Calculated properties

CoPS (Pmn21), +2% uniaxial strain along [100], other dimensions held / r2SCAN (remark: without LO-TO splitting) / highest zone-center phonon 463 cm⁻¹
Zn₃La₂Ca (P4/mmm) / PBEsol (remark: without LO-TO splitting) / highest zone-center phonon 169 cm⁻¹
HgLi₂SiSe₂Te₂ (Fmm2), +2.4% shear strain between [010] and [100] / PET-MAD-S 1.6 (machine-learned potential) (remark: without LO-TO splitting) / highest zone-center phonon 399 cm⁻¹
FeOCl-type zirconium nitride chloride / r2SCAN+D3(BJ) (remark: without LO-TO splitting) / highest zone-center phonon 661 cm⁻¹; vs experimental value: ZrNCl (R-3m): highest zone-centre phonon 605 cm⁻¹ (Raman scattering)
CrFeB2 (Amm2) / r2SCAN (remark: without LO-TO splitting) / highest zone-center phonon 776 cm⁻¹
YCd2SbO6 (R3) / PBEsol (remark: without LO-TO splitting) / highest zone-center phonon 687 cm⁻¹
PtCdH₆ (R3̄), on the lattice of PdPtH6 / SevenNet-l3i5 (machine-learned potential) (remark: without LO-TO splitting) / highest zone-center phonon 2065 cm⁻¹
carbon (C) (R3̄m) / GFN1-xTB (tight binding) (remark: doubtful: the k-mesh, or the interpolation on it, may be too coarse; without LO-TO splitting) / highest zone-center phonon 1516 cm⁻¹; vs experimental value: C (diamond, Fd-3m): highest zone-centre phonon 1332 cm⁻¹ (single crystal, T2g, Raman)
NiPt₇ (Fm3̄m), +1% biaxial strain in the (001) plane / PBEsol (remark: without LO-TO splitting) / highest zone-center phonon 210 cm⁻¹
Ga₂TiMg (P4/mmm), +1.6% uniaxial strain along [001] / HSE06 (remark: without LO-TO splitting) / highest zone-center phonon 328 cm⁻¹
InZrLu₂ (P4/mmm), on the lattice of Sc2ZrIn / HISS (remark: without LO-TO splitting) / highest zone-center phonon 175 cm⁻¹
Al₄Ti₂Hf (I4/mmm) / PBEsol (remark: without LO-TO splitting) / highest zone-center phonon 415 cm⁻¹